With r²SCAN+rVV10, we obtain for the Cr interstitial in 2H-tungsten(IV) selenide a Bader charge of the Cr atom in charge state +2 of 1.16 e and a Bader charge of the Cr atom in charge state +1 of 0.97 e. Calculations on the loss of OH from SiCl(OH) to give SiCl in the gas phase with PBE0-D3(BJ)//ωB97X-D3(BJ) (remark: not checked against measurements) yield an energy required to break the bond at T = 0 K of 5.12 eV. With r²SCAN+rVV10//rev-vdW-DF2, we obtain for the reaction Ti(N(CH3)2)4* → Ti(CH3NCH2)(N(CH3)2)3* + H* on Si-terminated C54-TiSi2(111) precovered with 17.6 Ti per nm² (1.82 nm² cell) (remark: the same calculation in rev-vdW-DF2 missed its lab check on clean surfaces' barriers; the barrier may be too high, as the path starts above the reactants' lowest state; the program warned about an electronic state) an apparent activation barrier, referenced to the gas-phase reactant of -3.16 eV. Calculations on the reaction O-H* + Al(OiPr)3 → O-Al(OiPr)2* + iPrOH (first ligand exchange) on hydroxyl-covered α-Al2O3(0001) surface bearing 15.3 bridging OH groups nm⁻² (1.37 nm² cell) with rev-vdW-DF2//r²SCAN+rVV10 (remark: r2SCAN+rVV10 missed its lab check on barriers; other bonds change too) yield an overall kinetic barrier for reaction and desorption (largest cumulative climb between any state and a later one) of 1.31 eV. Calculations on CCHCHCHCHO on the (211) surface of rhodium with rev-vdW-DF2 yield a shortest C–Rh bond length between adsorbate and surface of 2.12 Å, a shortest O–Rh bond length between adsorbate and surface of 2.18 Å, a maximum C-C bond length within the adsorbate of 1.47 Å and an adsorbate C–O bond length of 1.35 Å. With LAK on r²SCAN geometries, we obtain for B-doped SiGe (F-43m, 2.2×10²⁰ cm⁻³, 0.926% of Ge sites substituted) (ordered alloy, periodic array of neutral dopants, at the undoped r2SCAN lattice, no spin-orbit coupling) (remark: the same calculation in HSE06 missed its lab check) a calculated Eg(doped) − Eg(undoped), taken between host-like band edges of -0.008 eV. With HSE06 on r²SCAN geometries, we obtain for an O atom (bonded to 1 In, 1 Ga and 1 Zn; 3.15 Å from the defect) at an O vacancy (charge +2; the missing O was bonded to 2 Ga and 1 Zn; nearest metals Ga at 2.3 Å, Zn at 2.4 Å, Ga at 2.4 Å, Ga at 3.1 Å and In at 3.5 Å) in amorphous-phase InGaZnO4 (remark: such values missed their lab check; a learned potential made the glass) a ¹⁷O QCC (C_Q) of 4.59 MHz. With rev-vdW-DF2, we obtain for P_Sn in free-standing monolayer 1T-SnS2 (remark: a lower bound, as the guest's own compounds aren't counted; not checked against measurements) a formation energy of the neutral defect under Sn-rich conditions, with P from black P of 1.84 eV and a formation energy of the neutral defect under S-rich conditions, with P from black P of 0.73 eV. Calculations on As replacing Al in YAl3N4 [Cm] (an ordered alloy, on the 2a site with 4 N neighbours at a mean 1.96 Å) with HSE06 yield a shortest As–N bond length, q = +2 of 1.81 Å, an As displacement from the ideal lattice site, charge state +2 of 0.12 Å, a shortest As–N bond length, q = 0 of 1.87 Å, an As displacement from the ideal lattice site, charge state 0 of 0.22 Å, a shortest As–N bond length, q = -2 of 2.06 Å and an As displacement from the ideal lattice site, charge state -2 of 0.50 Å. With transition-state theory on rev-vdW-DF2 on r²SCAN+rVV10 geometries, we obtain for one CH4 molecule in SiCO glass without hydrogen (carbon content 9 at.%, represented by Si42C10O64) (remark: not checked against measurements; the glass is a bond-switching model; uncertain by an order of magnitude or more; a real film may be far more permeable) a common logarithm of the infinite-dilution permeability in mol m⁻¹ s⁻¹ Pa⁻¹ at T = 200 °C (median of 5 supercells) of -31.1, a common logarithm of the infinite-dilution permeability in mol m⁻¹ s⁻¹ Pa⁻¹ at T = 400 °C (median of 5 supercells) of -26.4 and a common logarithm of the infinite-dilution permeability in mol m⁻¹ s⁻¹ Pa⁻¹ at T = 900 °C (median of 5 supercells) of -21.5. Calculations on the reaction Ru(chd)(CO)3 → C9H7O3Ru* + H* (by C-H scission; Ru(chd)(CO)3 = tricarbonyl(1,3-cyclohexadiene)ruthenium) at a full inhibitor layer of acetylacetone (enol) (bound by Hacac → C5H7O2* + ½ H2; 2.5 per nm²) on clean Ru(0001) surface (1.57 nm² cell) with r²SCAN+rVV10 (remark: the inhibitors move aside, over an unknown barrier) yield a Bader charge of the reacting C atom at the transition state of -0.13 e and a Bader charge of the reacting H atom at the transition state of -0.08 e. With ωB97M-V//ωB97X-D3(BJ), we obtain for gaseous BCl3 (name: boron trichloride) a B 2p character of the excess-electron orbital in the relaxed anion of 38 %, a Cl 3p character of the excess-electron orbital in the relaxed anion of 27 %, a B 2s character of the excess-electron orbital in the relaxed anion of 19 %, an excess-electron orbital weight outside the occupied free-atom shells (relaxed anion) of 16 % and an RMS radius of the excess-electron orbital in the relaxed anion of 1.9 Å. Calculations on the reaction HCN* → CH* + N* on Si-terminated hexagonal MoSi2(10-11) with r²SCAN+rVV10//rev-vdW-DF2 (remark: not checked against measurements) yield a reaction energy E_rxn, non-interacting separate adsorbates of 0.18 eV. Calculations on the Ni interstitial in hafnium dioxide [Pca21] (in the lowest form on its migration path) with PBEsol (remark: the supercell may bias an open shell's anisotropy; not checked against measurements) yield a lowest principal value of the defect elastic dipole, q = +2, Fermi energy at the valence-band maximum (expansion positive) of 9.1 eV, a second-largest principal value of the elastic dipole tensor Pij at q = +2 with the Fermi level at the valence band edge (positive sign for expansion) of 11.1 eV and an elastic dipole tensor, max. principal value (q = +2, EF at VBM, > 0 for expansion) of 20.6 eV. With harmonic transition-state theory on RPBE//rev-vdW-DF2, we obtain for *CH3CHCH2 → *CH3CCH2 + *H over Co(0001) a decadic logarithm of the forward rate coefficient in s⁻¹ at 200 °C of 7.2, a decadic logarithm of the forward rate coefficient in s⁻¹ at 300 °C of 8.2, a decadic logarithm of the forward rate coefficient in s⁻¹ at 400 °C of 9.0, a 300 °C reverse rate constant per site at unit coverages, log10(k/s⁻¹) of 9.1 and a log10 of the reactive sticking coefficient at 300 °C of -8.8. With ωB97X-V, we obtain for the transition state of the gas-phase reaction MoOF4 + Si(OH)2(OSiH3)2 → MoO(OSi(OH)(OSiH3)2)F3 + HF (singlet path; second reactant: a molecular model of a geminal silanol; surface modeled: silica) a magnitude of the imaginary wavenumber of 719 1/cm and a Hirshfeld charge of the first reactant fragment of -0.04 e. Calculations on the etch step (*N)2SiF2 + HF(g) → (*N)SiF3 + *NH (HF breaking the Si-N back bond, with a neighbouring group of the surface as the proton's relay; once the site has reacted with 1 HF; the site also has a dative bond to *NH) on amorphous Si3N4 with NH2 and NH surface densities of 4.3 and 4.3 nm⁻² (at the Si that starts bonded to F at 1.64, F at 1.68, N at 1.86, N at 1.96 and N at 1.97 Å, whose 1.86 Å bond breaks, 1.16 nm² cell) with rev-vdW-DF2//r²SCAN+rVV10 (remark: r2SCAN+rVV10 missed its lab check on barriers; its edge-sharing tetrahedra may be unusually reactive; one patch of a glass that a learned potential made; one site of one small amorphous model; other bonds change too; the surface is metastable, as it has a lower form) yield an energy barrier for the reverse reaction of 3.94 eV. Calculations on Ge-substituted W(100) (one host atom replaced in the top layer) with r²SCAN+rVV10 on rescaled rev-vdW-DF2 geometries (remark: the same calculation in rev-vdW-DF2 missed its lab check on pure metals) yield a substitution energy E_sub (Ge on the W site, elemental solid reference states) of -1.72 eV and a segregation energy relative to the equivalent site 4.6 Å below the surface (negative if this site is favored) of -3.25 eV. With RPBE, we obtain for Pt2Al3 [P-3m1] a cell length a of 4.2645 Å and a c of 5.2654 Å. Measurements on Pt2Al3 (P-3m1) find a = 4.207, c = 5.173 Å (Ni2Al3 type, powder XRD with LaB6 standard). With binary-encounter-Bethe (BEB) theory on Hartree-Fock orbitals with an ωB97M-V threshold, we obtain for gaseous GeMe2Cl2 (name: dichlorodimethylgermane) (remark: not checked against measurements) an electron-impact TICS at 12 eV of 0.164 Å², an electron-impact TICS at 15 eV of 1.57 Å², an electron-impact TICS at 20 eV of 5.09 Å², an electron-impact TICS at 30 eV of 10.1 Å², an electron-impact TICS at 50 eV of 14.1 Å² and an electron-impact TICS at 70 eV of 14.8 Å². Calculations on the gas-phase dissociative ionization e⁻ + AlOBr → AlO + Br⁺ + 2 e⁻ with ωB97M-V//ωB97X-D3(BJ) (remark: not checked against measurements) yield a thermochemical onset at 0 K of 15.34 eV. With r²SCAN+rVV10//rev-vdW-DF2, we obtain for W17O47 [P2/m] (remark: not checked against measurements; its phonons are doubtful; open d shells are described poorly without a U) a harmonic-phonon reaction enthalpy for formation from solid W and O2 gas (298 K, 1 bar) of -2.308 eV per atom. With ωB97M-V//PBE0-D3(BJ), we obtain for gaseous Ru(tfac)2 (tfac: trifluoroacetylacetonato) a relative singlet energy (triplet reference) of 53.7 kJ/mol. With rev-vdW-DF2, we obtain for O adlayer on the Cu(111) surface (0.9 nm² cell) (remark: the surface itself rearranges) a φ (coverage 5.5 nm⁻²) of 6.20 eV, a Δq_Bader per adsorbate (mean, negative for electron gain) at 5.5 nm⁻² of -0.93 e, a φ (coverage 6.7 nm⁻²) of 6.00 eV and a Δq_Bader per adsorbate (mean, negative for electron gain) at 6.7 nm⁻² of -0.96 e.